DFT results

- zinc-blende GaSb: AM05 calculated E_g 0.00 eV; vs expt.: band gap 0.67 eV